DFT results

Experiment gives unstrained FeAs2 (Pnnm) a volume of 15.23 Å³/atom (diffraction). PET-MAD-S 1.6 (machine-learned potential) predicts that löllingite (FeAs2) (+1.5% uniaxial strain along [100]) has a cell volume per atom of 15.1 A^3/atom. Experiment gives C (Fd-3m) at ambient pressure a volume of 5.67 Å³/atom (diffraction). SCC-DFTB (tight binding) gives C (Fd-3m) (at 16 GPa) a cell volume per atom of 5.5 A^3/atom. In experiments on BaTe (Fm-3m), the volume is 42.62 Å³/atom (diffraction). PET-OMat-S (machine-learned potential) predicts that rocksalt BaTe has a cell volume per atom of 44.6 A^3/atom. As measured, RuGa (Pm-3m) has a volume of 13.64 Å³/atom (diffraction). DFT (PBE) predicts that CsCl-type RuGa has a cell volume per atom of 14.0 A^3/atom. When Rb2S (Fm-3m) at ambient pressure is measured, the volume is 37.31 Å³/atom (diffraction). DFT (PBEsol) predicts that antifluorite Rb2S (at 4 GPa) has a cell volume per atom of 32.1 A^3/atom. DFT-LDA gives In4P3Sb (No. 215) a cell volume per atom of 26.7 A^3/atom. When ZnF2 (P42/mnm) is measured, the volume is 11.55 Å³/atom (diffraction). PET-OMAD-S (machine-learned potential) predicts that rutile ZnF2 (P42/mnm) has a cell volume per atom of 11.6 A^3/atom. SevenNet-0 (machine-learned potential) predicts that InGaN2 (No. 115) (-1.2% uniaxial strain along [001]) has a cell volume per atom of 13.8 A^3/atom. Experiment gives KF (Fm-3m) a volume of 19.11 Å³/atom (diffraction). PET-OMat-S (machine-learned potential) predicts that rocksalt KF has a cell volume per atom of 19.9 A^3/atom. When Al (Fm-3m) at ambient pressure is measured, the volume is 16.60 Å³/atom (diffraction). DFT (PBEsol) gives fcc Al (at 6 GPa) a cell volume per atom of 15.2 A^3/atom. Experimentally, unstrained Li (P63/mmc) has a volume of 21.34 Å³/atom (78 K, diffraction). MEAM (force field) gives hcp Li (No. 194) (+3% uniaxial strain along [0001]) a cell volume per atom of 21.7 A^3/atom. As measured, Mo (Im-3m) has a volume of 15.59 Å³/atom (diffraction). WC gives Mo (No. 229) a cell volume per atom of 15.5 A^3/atom. PET-OMAD-S (machine-learned potential) predicts that RuCuAl (No. 216) has a cell volume per atom of 14.7 A^3/atom. Measurements on MgH2 (P42/mnm) at ambient pressure find a volume of 10.27 Å³/atom (diffraction). DFT (PBEsol) gives α-MgH2 (No. 136) (at 7.5 GPa) a cell volume per atom of 8.9 A^3/atom. DFT (PBEsol) gives BeMoO4 (I-4) a cell volume per atom of 19.7 A^3/atom. In the lab, CaCN2 (R-3m) shows a volume of 14.54 Å³/atom (diffraction). AM05 gives CaCN2 (No. 166) a cell volume per atom of 14.5 A^3/atom. DFT (PBEsol) gives Al4PN3 (No. 160) a cell volume per atom of 12.4 A^3/atom. As measured, unstrained La2O2S (P-3m1) has a volume of 19.70 Å³/atom (diffraction). MACE-MPA-0 (machine-learned potential) gives hexagonal La2O2S (+0.8% biaxial strain in the (0001) plane) a cell volume per atom of 20.1 A^3/atom. PET-OMat-S (machine-learned potential) gives inverse perovskite LiBaF3 (+1% uniaxial strain along [001]) a cell volume per atom of 13.3 A^3/atom. In experiments on Ta (Im-3m), the volume is 18.01 Å³/atom (diffraction). DFT (PBE) gives alpha-Ta a cell volume per atom of 18.3 A^3/atom. r2SCAN meta-GGA predicts that TiNb2Al (No. 123) has a cell volume per atom of 17.0 A^3/atom. In experiments on ScNi2Ga (Fm-3m), the volume is 13.67 Å³/atom (diffraction). DFT (PBEsol) predicts that ScNi2Ga (No. 225) has a cell volume per atom of 13.2 A^3/atom. As measured, GaN (P63mc) has a volume of 11.52 Å³/atom (diffraction). PET-OMat-S (machine-learned potential) gives alpha-GaN a cell volume per atom of 11.8 A^3/atom. Measurements on InP (F-43m) find a volume of 25.27 Å³/atom (diffraction). Vashishta (force field) gives cubic InP (No. 216) a cell volume per atom of 25.3 A^3/atom. DFT (PBE) predicts that Cu2BrCl (No. 115) has a cell volume per atom of 21.7 A^3/atom. When Y (P63/mmc) is measured, the volume is 33.79 Å³/atom (diffraction). MACE-MPA-0 (machine-learned potential) gives hexagonal close-packed Y a cell volume per atom of 32.4 A^3/atom. Measurements on IrO2 (P42/mnm) find a volume of 10.68 Å³/atom (diffraction). optB88-vdW predicts that rutile-type IrO2 has a cell volume per atom of 10.9 A^3/atom. As measured, Au (Fm-3m) has a volume of 16.88 Å³/atom (293 K, diffraction). r2SCAN meta-GGA gives Au (No. 225) a cell volume per atom of 17.5 A^3/atom. DFT-LDA predicts that HfTiH4 (No. 123) has a cell volume per atom of 7.6 A^3/atom. DFT (PBEsol) predicts that HfZrCN (No. 123) has a cell volume per atom of 12.0 A^3/atom. PBEsol+D3(BJ) gives HgAl2Te4 (I-4) a cell volume per atom of 29.8 A^3/atom. PET-OMAD-S (machine-learned potential) predicts that D022 HfAl3 has a cell volume per atom of 16.9 A^3/atom.